Calculated properties

monoclinic KCu2(SO4)2(OH)·H2O (Cm) by r2SCAN+rVV10 -> cell volume per atom 10 Å³/atom
monoclinic Ag3O4 (P21/c) by DFT-r2SCAN -> cell volume per atom 13 Å³/atom; vs experimental value: volume = 12.84 Å³/atom (diffraction)